{"compound": "cubic K2Te", "space_group": "Fm-3m, #225", "system": "under 3 GPa", "method": "revTPSS", "volume [Å³/atom]": 39.7, "experimental value": "K2Te (Fm-3m) at ambient pressure: volume = 45.15 Å³/atom (diffraction)"}
{"compound": "tetragonal Al3NiPtCo", "space_group": "P4mm, #99", "method": "PET-OMat-S (machine-learned potential)", "remark": "without LO-TO splitting", "highest zone-center phonon [cm-1]": 344}